Calculated properties

In experiments on YPO4 (I41/amd), the optical gap is 8.55 eV (powder, 7 K, exciton peak in VUV luminescence excitation spectrum). MN15-L predicts that xenotime YPO4 (space group I41/amd) has a theoretical VBM–CBM gap of 6.9 eV.